Calculations on TaVSi6C8 (space group Pm, monoclinic) (-1.5% uniaxial strain along [100]) with MACE-MPA-0 (machine-learned potential) yield a strain energy per atom of 2.348 meV per atom and a σ (uniaxial, tension positive) of -4.472 GPa.
With HSE06+D3, we obtain for Sb2Se2Te (space group R-3m) (-2% uniaxial strain along [0001]) an atomic volume of 28 A^3/atom. As measured, unstrained Sb2Se2Te (R3m) has a volume of 28.79 Å³/atom (diffraction).
Calculations on MnCo7 (space group Fm-3m, cubic) (at 3 GPa) with DFT-r2SCAN (remark: doubtful) yield an atomic volume of 11 A^3/atom.
With DFT-PBEsol, we obtain for Cd5Zn2S6Se (space group R3m, rhombohedral) (-3% uniaxial strain along [0001]) an electron band mass of 0.12 m_e.
With DFT-r2SCAN, we obtain for InAlS2 (space group Cm) (on the lattice of InAlSe2) a bulk modulus B of 8 GPa.
Calculations on CsKLaBiSe4 (space group P2/m, monoclinic) with DFT-r2SCAN (remark: doubtful) yield an electron band mass of 0.39 m_e.
With DFT-PBEsol, we obtain for Fe5RhPt2 (space group I4/mmm, tetragonal) (+1% biaxial strain in the (001) plane) (remark: doubtful) a strain energy per atom of 1.781 meV per atom.
With HSE06+D3(BJ), we obtain for ErSBr (space group Pmmn, orthorhombic) a total magnetic moment per atom of 1.0 Bohr magnetons per atom.